Simulation summary

Task: estimate the DFT-r2SCAN result for Al1 Pt1 Si1 in F-43m.
Answer: formation energy -0.8 eV/atom

Q: What does OFR2 give for Fe4Ni in I4/m?
A: The formation energy is 0.0 eV/atom.

Q: What does DFT-r2SCAN give for Ni2SbAs in P-6m2?
A: The formation energy is -0.2 eV/atom.

Q: What does r2SCAN+rVV10 give for TlH2PO4 in P-1?
A: The formation energy is -1.7 eV/atom.

Q: What does DFT-r2SCAN give for HfTi3Ir4GeSb3 in R3m?
A: The formation energy is -0.9 eV/atom.

Q: What does DFT-r2SCAN give for C1 Ta1 in P63/mmc?
A: The formation energy is -0.7 eV/atom.
Experiment gives C1 Ta1 (Fm-3m) a formation enthalpy of -143.6 kJ/mol (298 K).

Task: estimate the HSEsol result for Al2 O5 Sn1 in Cm.
Answer: formation energy -2.6 eV/atom

Q: What does rev-vdW-DF2 give for Sr2Te5Cl2 in Cmcm?
A: The formation energy is -1.2 eV/atom.

Q: What does DFT-r2SCAN give for Fe3 Mn4 in P6/mmm?
A: The formation energy is 0.1 eV/atom.

Task: estimate the DFT-r2SCAN result for Cs4Sn2Br3Cl9 in Cmm2.
Answer: formation energy -1.7 eV/atom

Q: What does DFT-HSE06 give for Ga2 Ge1 Mg1 N4 in Pmn21?
A: The formation energy is -0.6 eV/atom.

Task: estimate the r2SCAN+rVV10 result for PdS in P42/mmc.
Answer: formation energy -0.4 eV/atom
As measured, PdS (P42/m) has a formation enthalpy of -75 kJ/mol.

Q: What does DFT-r2SCAN give for Hf2CO in R-3m?
A: The formation energy is -1.9 eV/atom.

Q: What does DFT-r2SCAN give for Ga6 Ni12 Si1 in R-3?
A: The formation energy is -0.3 eV/atom.

Q: What does DFT-r2SCAN give for In1 O1 in P63/mmc?
A: The formation energy is -1.4 eV/atom.

Q: What does DFT-r2SCAN give for Ag1 Ba1 Cr1 O6 Te1 in F-43m?
A: The formation energy is -1.7 eV/atom.

Task: estimate the DFT-r2SCAN result for O4 Ta1 Y1 in I41/amd.
Answer: formation energy -3.4 eV/atom
Experiment gives O4 Ta1 Y1 (M' monoclinic, P2/c) a formation enthalpy of -2067 kJ/mol (powder, 298 K, oxide melt solution calorimetry with literature oxide enthalpies).

Task: estimate the r2SCAN+rVV10 result for Bi in Im-3m (spin-unpolarized).
Answer: formation energy 0.2 eV/atom

Q: What does r2SCANh give for RbLu7Ga6Si2O24 in C2?
A: The formation energy is -3.0 eV/atom.

Q: What does r2SCAN+rVV10 give for Mo1 S8 W3 in P-6m2?
A: The formation energy is -0.9 eV/atom.

Task: estimate the DFT-r2SCAN result for Ag1 Cu3 P8 in P21.
Answer: formation energy -0.1 eV/atom

Q: What does DFT-PBEsol give for C3 Cr2 U2 in C2/m?
A: The formation energy is -0.3 eV/atom.

Q: What does r2SCAN+rVV10 give for Ag2 Br6 Cd3 I12 Mg5 in P321?
A: The formation energy is -1.0 eV/atom.

Q: What does r2SCAN+rVV10 give for Nb1 Se8 Sr1 Ti1 Tl5 in P21?
A: The formation energy is -0.9 eV/atom.